First-principles data

Q: What does PW91 give for IrPd3 in Pm-3m (remark: doubtful: it includes the strain energy of another functional's geometry)?
A: The mixing enthalpy (reference states: Pd and Ir, both in space group Fm-3m) is 133.7 meV per atom.

Task: estimate the PBEsol result for ordered Si0.5Ge0.5 in R-3m.
Answer: lattice parameter a 3.921 Å, length of lattice vector c 19.21 Å, crystal density 3.922 g/cm³ and average nearest-neighbor distance 2.392 Å

Task: estimate the PBEsol result for Ta2VN3 in P-6m2.
Answer: cell volume per atom 9.9 Å³ per atom

When ZrIr3 (Pm-3m) is measured, the volume is 15.33 Å³/atom (diffraction).
Task: estimate the revPBE result for L12 ZrIr3 in Pm-3m.
Answer: cell volume per atom 15.9 Å³ per atom

Experimentally, KZnF3 (Pm-3m) has a highest zone-centre phonon of 440 cm⁻¹ (cubic perovskite, highest of three infrared-active f1u modes, infrared absorption).
Task: estimate the PBEsol result for perovskite KZnF3 in Pm-3m (remark: without LO-TO splitting).
Answer: maximum zone-center phonon frequency (no LO-TO splitting) 422 1/cm

Measurements on TiN (Fm-3m) find a resistivity of 25 μΩ cm (face-centred cubic, 298 K).
Q: What does PBEsol give for rock-salt TiN in Fm-3m?
A: The electrical resistivity at 300 K is 14.2 μΩ·cm.

Q: What does PBEsol give for zinc-blende ZnS in F-43m (ε_biax = -2% in the (001) plane) (remark: doubtful)?
A: The average in-plane normal stress (+ tensile, − compressive) is -2.177 GPa.

As measured, BP (F-43m) has a band gap of 2.0 eV (300 K).
Q: What does HSE06 give for wurtzite BP?
A: The theoretical energy gap is 1.66 eV.

Measurements on GaP (F-43m) find a volume of 20.24 Å³/atom (diffraction).
Q: What does PBEsol give for zinc-blende GaP?
A: The cell volume per atom is 20.1 Å³ per atom.

Experimentally, TaN (P-6m2) has a volume of 10.78 Å³/atom (diffraction).
Q: What does LDA give for θ-TaN?
A: The cell volume per atom is 10.4 Å³ per atom.

Q: What does PBE give for RuRhAgCu in F-43m (fixed RuRhAgAl cell)?
A: The theoretical energy gap is 0.00 eV.

Q: What does TASK give for BeTe in F-43m?
A: The directionally averaged hole effective mass (harmonic mean) is 0.283 m_e.

Experiment gives unstrained Sn (I41/amd) a shear modulus of 20.8 GPa, a longitudinal speed of sound of 3.32 km/s (298 K) and a transverse speed of sound of 1594 m/s, or 1.594 km/s (293 K). Experiment gives unstrained Sn (tetragonal (white tin), I41/amd) a Young's modulus of 53 GPa. Experiment gives unstrained Sn (tetragonal, I41/amd) a Poisson's ratio of 0.33 (298 K).
Q: What does PBEsol give for alpha-Sn in Fd-3m (ε_biax = +0.5% in the (001) plane)?
A: The mean density of states in a window of roughly ±0.2 eV centred on E_F is 0.072 states/eV per atom, the Voigt–Reuss–Hill shear modulus is 21.73 GPa, the Young's modulus (Voigt–Reuss–Hill average) is 55.45 GPa, the ν (Hill average) is 0.276, the longitudinal wave speed c_L in a polycrystal is 3.529 km/s and the isotropic aggregate V_S is 1.964 km/s.

Q: What does PBEsol give for CuPt-type In0.5Ga0.5As?
A: The crystal density is 5.450 g/cm³, the average nearest-neighbor distance is 2.500 Å, the lattice parameter a is 4.156 Å, the length of lattice vector c is 20.43 Å and the average distance from the As site to its 4 nearest neighbors is 2.550 Å.

Q: What does GW (G0W0 from PBE) give for In2GaN3 in P-3m1 (fixed Sc2GaN3 cell)?
A: The theoretical smallest valence-to-conduction band gap at the same k-point is 2.200 eV.

Q: What does PBEsol give for ZnSiN2 in P3m1 (ε_biax = +1% in the (0001) plane)?
A: The m_e* is 0.23 m_e.

Q: What does HSE06@PBE give for antifluorite K2Te?
A: The theoretical energy gap is 2.93 eV.

Task: estimate the PBEsol result for ScTiRu2 in P4/mmm.
Answer: isotropic aggregate V_S 3.320 km/s and elastic-constant Debye temperature T_D 448.4 K

Experimentally, unstrained K2PdC2 (P-3m1) has a highest zone-centre phonon of 1850 cm⁻¹ (powder, Raman).
Q: What does PBEsol give for K2PdC2 in P-3m1 (+1% uniaxial strain along [0001]) (remark: without LO-TO splitting)?
A: The maximum zone-center phonon frequency (no LO-TO splitting) is 1803 1/cm.

Task: estimate the PBEsol result for hawleyite (CdS) (ε_biax = +1.5% in the (001) plane).
Answer: E_strain 1.466 meV per atom and average in-plane normal stress (+ tensile, − compressive) 0.686 GPa

Q: What does BLYP give for NiCuAl2 in P4/mmm?
A: The E_f is -0.42 eV per atom.

Q: What does revTPSS give for PtS in P42/mmc (-1.5% uniaxial strain along [001])?
A: The m_e* is 1.13 m_e.

Task: estimate the r2SCAN result for delafossite CuRhO2 in R-3m.
Answer: m_e* 0.56 m_e

Q: What does PBEsol on HSE06 bands with spin–orbit coupling give for AlB2N2P in I-4m2 (ε_biax = -2.4% in the (001) plane)?
A: The μ_n (directional avg., T = 300 K) is 684.5 cm²/Vs, the directionally averaged electron mobility in the plane of the applied strain at T = 300 K is 926.4 cm²/Vs, the 300 K electron mobility, perpendicular to the plane of strain is 200.6 cm²/Vs, the hole mobility μ_h at 300 K (averaged over directions) is 198.0 cm²/Vs, the μ_h (strain-plane average, 300 K) is 258.5 cm²/Vs and the component of the hole mobility tensor normal to the strained plane at 300 K is 76.93 cm²/Vs.

Experiment gives unstrained CsAu (Pm-3m) an optical gap of 2.6 eV (optical absorption).
Q: What does GW (G0W0 from PBE) give for CsAu in Pm-3m (ε_biax = +2.4% in the (110) plane)?
A: The theoretical energy gap is 1.94 eV.

Task: estimate the r2SCAN result for HfZr3Al2C2 in P3m1.
Answer: minimum optical phonon frequency ω_min at the Γ point (imaginary modes negative) 64.65 1/cm

Q: What does r2SCAN give for TaNbCN in P3m1?
A: The electrical resistivity at 300 K is 45.9 μΩ·cm.

Task: estimate the r2SCAN result for B2 IrAl in Pm-3m (at 4 GPa).
Answer: electrical resistivity at 300 K 3.1 μΩ·cm

Q: What does PET-MAD-S 1.6 (machine-learned potential) give for SrIr2 in Fd-3m?
A: The cell volume per atom is 19.1 Å³ per atom.

Experiment gives Na2Te (Fm-3m) a volume of 32.60 Å³/atom (diffraction).
Task: estimate the WC result for Na2Te in Fm-3m.
Answer: cell volume per atom 32.1 Å³ per atom

Task: estimate the SevenNet-l3i5 (machine-learned potential) result for KN3 in R-3m.
Answer: elastic constant C11 30.54 GPa, elastic constant C12 15.62 GPa, elastic constant C13 15.71 GPa, elastic constant C33 50.69 GPa and elastic constant C44 0.04 GPa

Q: What does r²SCAN+D3(BJ) give for KSnAs in P63mc?
A: The theoretical smallest valence-to-conduction band gap at the same k-point is 0.813 eV.